Calculated properties

G0W0+BSE predicts that tantalum pentoxide (C2/m) (+2.4% uniaxial deformation along [001], cell otherwise fixed) has an exciton binding energy (lowest direct state) of 0.772 eV, an excitation energy of the lowest-lying bright excitonic state of 4.968 eV and a refractive index at λ = 589 nm from the Bethe–Salpeter equation of 1.940. When unstrained Ta2O5 (phase not stated) is measured, the refractive index is 2.24 (single crystal, at 514.5 nm).

HSE06+BSE predicts that RbBrF2 (R-3m) has an exciton binding energy (lowest direct state) of 3.990 eV.

HSE06+BSE gives wolframite-type magnesium molybdate (P2/c) an exciton binding energy (lowest direct state) of 0.913 eV, an excitation energy of the lowest-lying bright excitonic state of 3.112 eV, an E_onset (α = 10 μm⁻¹) of 3.016 eV, a R(589 nm) of 15.98 % and a refractive index n (λ = 589 nm) of 2.332. When MgMoO4 (C2/m) is measured, the refractive index is 1.84 (powder, at 589 nm, greatest principal value, grain immersion in white light).

G0W0+BSE predicts that iodine pentafluoride (Cmc2_1) (under 4 GPa pressure) has an exciton binding energy (lowest direct state) of 1.982 eV, an excitation energy of the lowest-lying bright excitonic state of 6.052 eV and a refractive index at λ = 589 nm from the Bethe–Salpeter equation of 1.612.